DFT results

[PBEsol] cubic Hf6ScGaN (F-43m): density of states within about 0.2 eV of the Fermi level = 1.071 states/eV per atom
[r2SCAN+rVV10] NbAg5Zn4 (P4/mmm): density of states within about 0.2 eV of the Fermi level = 0.391 states/eV per atom
[rev-vdW-DF2] Rh2Ga2Sn (P-3m1): density of states within about 0.2 eV of the Fermi level = 0.576 states/eV per atom
[TASK] Ti2GaN (P63/mmc), +2.25% uniaxial strain along [0001], other dimensions held: density of states within about 0.2 eV of the Fermi level = 0.373 states/eV per atom
[PBEsol] TiAg2Al5 (I4/mmm), on the lattice of TiCo2Al5: density of states within about 0.2 eV of the Fermi level = 0.382 states/eV per atom, shear modulus (Hill average) = 83.93 GPa, Young's modulus (Hill average) = 222.5 GPa, elastic constant C11 = 309.6 GPa, elastic constant C12 = 131.6 GPa, elastic constant C13 = 194.7 GPa
[MS-B86bl] cubic V4RhPt (F-43m), (001) in-plane biaxial strain of +1.2%: density of states within about 0.2 eV of the Fermi level = 0.833 states/eV per atom
[r2SCAN] trigonal Al3CoNi (P3m1): density of states within about 0.2 eV of the Fermi level = 0.553 states/eV per atom, shear modulus (Hill average) = 93.42 GPa, Young's modulus (Hill average) = 231.7 GPa, elastic constant C11 = 264.6 GPa, elastic constant C12 = 96.35 GPa, elastic constant C13 = 76.02 GPa
[PBEsol] B20 PtAl, +1% [110] uniaxial strain: density of states within about 0.2 eV of the Fermi level = 0.203 states/eV per atom, energy relative to the unstrained cell = 0.944 meV/atom, uniaxial stress, positive in tension = 2.053 GPa
[r2SCAN] trigonal NbCo2NiSi5 (P3m1), at the lattice parameters of HfCo2NiSi5: density of states within about 0.2 eV of the Fermi level = 0.232 states/eV per atom
[r2SCAN] rhombohedral dichromium tritelluride (R-3), at the lattice parameters of Ti2Te3: density of states within about 0.2 eV of the Fermi level = 0.241 states/eV per atom, spin polarisation near the Fermi level = 72.98 %, largest spin moment on one atom = 3.490 μB; vs observed: Cr2Te3 (P-31c): ordered moment 2.78 μB (for Cr, the largest of three Cr sites, by neutron scattering, on a single crystal)
[r2SCAN] monoclinic Sc3Au2Al4 (C2/m): density of states within about 0.2 eV of the Fermi level = 0.563 states/eV per atom
[PBEsol] rhombohedral SrAuBi (R3m): density of states within about 0.2 eV of the Fermi level = 0.199 states/eV per atom, energy relative to the P-6m2 structure = -7.11 meV/atom
[r2SCAN] cubic Ba2IrPtSe6 (Fm-3m) (remark: doubtful): density of states within about 0.2 eV of the Fermi level = 1.119 states/eV per atom
[r2SCAN] Hf2Ru3Ni4 (C2/m): density of states within about 0.2 eV of the Fermi level = 0.750 states/eV per atom
[OFR2] cubic V3Rh (Pm-3n) (remark: doubtful): density of states within about 0.2 eV of the Fermi level = 0.740 states/eV per atom
[r2SCAN] rhombohedral Ge3Si6C (R3m), (0001) in-plane biaxial strain of -1%: density of states within about 0.2 eV of the Fermi level = 0.056 states/eV per atom, energy relative to the unstrained cell = 2.654 meV/atom, mean in-plane stress, positive in tension = -2.242 GPa